Calculated properties

Task: estimate the vdW-DF2 result for K2SO4 in Pnma.
Answer: elastic constant C33 61.2 GPa, elastic constant C44 9.8 GPa and elastic constant C66 19.2 GPa

Task: estimate the AM05 result for Bi2Ge3O9 in P63/m.
Answer: elastic constant C33 64.8 GPa, elastic constant C44 25.8 GPa and elastic constant C66 40.7 GPa

Q: What does r2SCAN+D4 give for zinc blende AlAs?
A: The elastic constant C33 is 118 GPa, the elastic constant C44 is 58.8 GPa and the elastic constant C66 is 58.8 GPa.
In experiments on it, the C44 is 59 GPa.

Task: estimate the BEEF-vdW result for scheelite ZrGeO4.
Answer: elastic constant C33 265 GPa, elastic constant C44 65.9 GPa and elastic constant C66 99.1 GPa

Q: What does revTPSS give for hexagonal close-packed Re?
A: The elastic constant C33 is 741 GPa, the elastic constant C44 is 179 GPa and the elastic constant C66 is 188 GPa.
Experimentally, it has a C33 of 683 GPa (single crystal), a C44 of 162.5 GPa (single crystal, 300 K) and a C66 of 171.4 GPa (hexagonal, single crystal, 298 K).

Task: estimate the PBE result for CeOs4P12 in Im-3.
Answer: elastic constant C33 340 GPa, elastic constant C44 117 GPa and elastic constant C66 117 GPa

Q: What does r²SCAN give for Ti2AlC MAX phase in P63/mmc?
A: The elastic constant C33 is 293 GPa, the elastic constant C44 is 118 GPa and the elastic constant C66 is 130 GPa.

Task: estimate the BEEF-vdW result for TmPO4 in I41/amd.
Answer: elastic constant C33 365 GPa, elastic constant C44 77.9 GPa and elastic constant C66 21.4 GPa
In experiments on TmPO4 (I41/amd), the C44 is 67 GPa (zircon, earlier measurement) and the C66 is 16 GPa (zircon, earlier measurement).

Q: What does r2SCAN0 give for cubic KMnF3?
A: The elastic constant C33 is 138 GPa, the elastic constant C44 is 26.6 GPa and the elastic constant C66 is 26.6 GPa.
In the lab, it shows a C44 of 25.6 GPa (perovskite, single crystal, 298 K, Brillouin light scattering).

Task: estimate the PBE0 result for ZrSi2 in Cmcm (remark: perhaps far from converged in the k-mesh).
Answer: elastic constant C33 322 GPa, elastic constant C44 117 GPa and elastic constant C66 123 GPa

Q: What does LAK give for Ca3Al2Si3O12 garnet?
A: The elastic constant C33 is 331 GPa, the elastic constant C44 is 106 GPa and the elastic constant C66 is 106 GPa.
Experimentally, it has a C44 of 102.9 GPa (grossular garnet, single crystal, 300 K).

Task: estimate the PBE0 result for iodargyrite (AgI).
Answer: elastic constant C33 38.2 GPa, elastic constant C44 4.9 GPa and elastic constant C66 5.3 GPa
Experimentally, AgI (P63mc) has a C33 of 35.4 GPa (β, single crystal, 298 K, constant electric field), a C44 of 3.73 GPa (β, single crystal, 298 K, constant electric field) and a C66 of 3.99 GPa (wurtzite, 298 K).

Task: estimate the revPBE result for 3R-CuCrO2.
Answer: elastic constant C33 410 GPa, elastic constant C44 31.9 GPa and elastic constant C66 62.4 GPa
When it is measured, the C33 is 470 GPa (experimental value quoted from Aktas et al.).

Q: What does HSEsol give for rutile NiF2 in P42/mnm?
A: The elastic constant C33 is 236 GPa, the elastic constant C44 is 47.3 GPa and the elastic constant C66 is 108 GPa.
Experiment gives it a C33 of 220.8 GPa (300 K, ultrasonic pulse superposition), a C44 of 46.5 GPa (300 K, ultrasonic pulse superposition) and a C66 of 99.4 GPa (300 K, ultrasonic pulse superposition).

Q: What does HSE06+D3 give for L12 NbRh3?
A: The elastic constant C33 is 515 GPa, the elastic constant C44 is 234 GPa and the elastic constant C66 is 234 GPa.

Task: estimate the HSE06+D3 result for Y3Ga5O12 in Ia-3d.
Answer: elastic constant C33 301 GPa, elastic constant C44 97.2 GPa and elastic constant C66 97.2 GPa
As measured, it has a C44 of 95.5 GPa (garnet).

Task: estimate the r2SCAN0 result for DyVO4 in I41/amd.
Answer: elastic constant C33 353 GPa, elastic constant C44 53.8 GPa and elastic constant C66 18.8 GPa
When it is measured, the C66 is 15 GPa.

Task: estimate the r²SCAN result for lillianite (Pb3Bi2S6).
Answer: elastic constant C33 87.2 GPa, elastic constant C44 6.1 GPa and elastic constant C66 33.9 GPa

Task: estimate the revPBE result for NaCl-type CsF.
Answer: elastic constant C33 26.2 GPa, elastic constant C44 8.1 GPa and elastic constant C66 8.1 GPa
When it is measured, the C44 is 7.58 GPa (rocksalt).

Q: What does r2SCAN+rVV10 give for gamma-CuI in F-43m?
A: The elastic constant C33 is 59.2 GPa, the elastic constant C44 is 22.5 GPa and the elastic constant C66 is 22.5 GPa.
When it is measured, the C44 is 18.2 GPa (sphalerite).

Task: estimate the vdW-DF2 result for BaB6 in Pm-3m.
Answer: elastic constant C33 354 GPa, elastic constant C44 106 GPa and elastic constant C66 106 GPa

Q: What does optB88-vdW give for wolframite-type MnWO4?
A: The elastic constant C33 is 266 GPa, the elastic constant C44 is 67.5 GPa and the elastic constant C66 is 41.9 GPa.

Task: estimate the optB86b-vdW result for YAP (YAlO3).
Answer: elastic constant C33 374 GPa, elastic constant C44 139 GPa and elastic constant C66 160 GPa

Task: estimate the BEEF-vdW result for chalcopyrite ZnGeAs2.
Answer: elastic constant C33 87.5 GPa, elastic constant C44 46.7 GPa and elastic constant C66 45.4 GPa

Q: What does r2SCANh give for MnB4 in P21/c?
A: The elastic constant C33 is 557 GPa, the elastic constant C44 is 262 GPa and the elastic constant C66 is 261 GPa.

Task: estimate the PBE result for huntite-type GdFe3(BO3)4.
Answer: elastic constant C33 186 GPa, elastic constant C44 39.5 GPa and elastic constant C66 59.6 GPa

Task: estimate the PBE result for α-As2Te3 in C2/m.
Answer: elastic constant C33 30.0 GPa, elastic constant C44 28.5 GPa and elastic constant C66 4.7 GPa

Task: estimate the MS2 result for β-LiGaO2.
Answer: elastic constant C33 160 GPa, elastic constant C44 50.2 GPa and elastic constant C66 51.9 GPa

Q: What does LAK give for diopside (CaMgSi2O6)?
A: The elastic constant C33 is 290 GPa, the elastic constant C44 is 86.8 GPa and the elastic constant C66 is 79.6 GPa.

Q: What does vdW-DF-cx give for barite (BaSO4)?
A: The elastic constant C33 is 110 GPa, the elastic constant C44 is 6.4 GPa and the elastic constant C66 is 25.5 GPa.

Q: What does vdW-DF2 give for B1 LiF?
A: The elastic constant C33 is 111 GPa, the elastic constant C44 is 62.6 GPa and the elastic constant C66 is 62.6 GPa.
As measured, it has a C44 of 63.5 GPa (NaCl structure, single crystal, 298 K, adiabatic, ultrasonic).

Q: What does revPBE+D3 give for CsSCN in Pnma?
A: The elastic constant C33 is 22.6 GPa, the elastic constant C44 is 0.8 GPa and the elastic constant C66 is 2.5 GPa.